Calculated properties

Compound; Space group; System; Method; Result; experimental value
orthorhombic RuNiGe₂; No. 31; -2% biaxial strain in the (010) plane; r2SCAN; "lattice parameter a 3.102 Å; lattice parameter b 5.702 Å; c 6.244 Å; density 9.172 g/cm3; mean NN distance 2.391 Å; shortest Ni–neighbor distance in the first coordination shell 2.399 Å"; -
rhombohedral ZrNbCSi; No. 160; -; PBE; "lattice parameter a 3.236 Å; c 20.01 Å; density 6.157 g/cm3; mean NN distance 2.359 Å"; -
orthorhombic ZrNiSi₂; No. 31; +0.5% biaxial strain in the (001) plane; PBEsol; "lattice parameter a 3.868 Å; lattice parameter b 5.673 Å; c 5.157 Å; density 6.049 g/cm3; mean NN distance 2.449 Å; shortest Zr–neighbor distance in the first coordination shell 2.686 Å"; -
tetragonal Pb₃SnS₄; No. 123; -; PBEsol; "lattice parameter a 4.143 Å; c 11.76 Å; density 7.145 g/cm3"; -
Ca2N; R-3m; -; PBE; "lattice parameter a 3.604 Å; c 19.25 Å; density 2.167 g/cm3; mean NN distance 2.429 Å"; a = 3.624, c = 19.1 Å (powder diffraction)
W2Mo; Fmmm; -; PBE; "lattice parameter a 3.176 Å; lattice parameter b 4.507 Å; c 13.45 Å; density 15.99 g/cm3; mean NN distance 2.745 Å; shortest W–neighbor distance in the first coordination shell 2.745 Å"; -
orthorhombic Tb₂VB₄; No. 72; -; PBE; "lattice parameter a 8.332 Å; lattice parameter b 10.05 Å; c 5.239 Å"; -
monoclinic W₆C₅; No. 12; +1.5% uniaxial strain along [100]; LDA; "lattice parameter a 5.326 Å; lattice parameter b 9.054 Å; c 5.209 Å; density 16.32 g/cm3; mean NN distance 2.136 Å; shortest W–neighbor distance in the first coordination shell 2.113 Å"; -
KRbMn2F6; Fm-3m; -; PBE; "lattice parameter a 8.550 Å; density 3.703 g/cm3; mean NN distance 2.315 Å; shortest F–neighbor distance in the first coordination shell 2.137 Å; longest center-to-vertex distance in the F coordination polyhedron 2.137 Å"; -
tetragonal Fe₃CoPtNi; No. 99; +0.5% biaxial strain in the (001) plane; PBEsol; "lattice parameter a 2.654 Å; c 10.06 Å; density 11.26 g/cm3; mean NN distance 2.474 Å; shortest Ni–neighbor distance in the first coordination shell 2.464 Å; longest center-to-vertex distance in the Ni coordination polyhedron 2.654 Å"; -
delta3-molybdenum mononitride; -; -; r2SCAN; "lattice parameter a 5.749 Å; c 5.640 Å; density 9.049 g/cm3; mean NN distance 2.143 Å"; "a = 5.725, c = 5.608 Å (hexagonal, N superlattice); MoN (hexagonal): density = 9.18 g/cm³ (theoretical (full) density)"
orthorhombic Fe₂Co₂PtNi; No. 38; +1.2% biaxial strain in the (010) plane; PBEsol; "lattice parameter a 3.555 Å; lattice parameter b 3.592 Å; c 10.97 Å; density 11.46 g/cm3; mean NN distance 2.520 Å; shortest Fe–neighbor distance in the first coordination shell 2.510 Å"; -
trigonal ZnAl₂SiO₆; No. 164; -; PBE+D3(BJ); "lattice parameter a 2.912 Å; c 14.02 Å; density 3.926 g/cm3; mean NN distance 1.812 Å; shortest Si–neighbor distance in the first coordination shell 1.884 Å; longest center-to-vertex distance in the Si coordination polyhedron 1.884 Å"; -
Hf3V2N5; R-3m; +3% uniaxial strain along [0001]; PBE; "lattice parameter a 3.109 Å; c 38.21 Å; density 11.01 g/cm3; mean NN distance 2.184 Å; shortest V–neighbor distance in the first coordination shell 2.072 Å; longest center-to-vertex distance in the V coordination polyhedron 2.208 Å"; -
rhombohedral Ni₃Cu₃Sn₂; No. 166; at 5 GPa; PBE; "lattice parameter a 4.204 Å; c 20.84 Å; density 9.431 g/cm3; mean NN distance 2.564 Å; shortest Sn–neighbor distance in the first coordination shell 2.558 Å; longest center-to-vertex distance in the Sn coordination polyhedron 3.016 Å"; -
NbWMoS6; -; sheet; LDA; "lattice parameter a 3.188 Å; lattice parameter b 16.56 Å; mean NN distance 2.384 Å; vertical height h between the lowest and highest atoms 3.102 Å"; -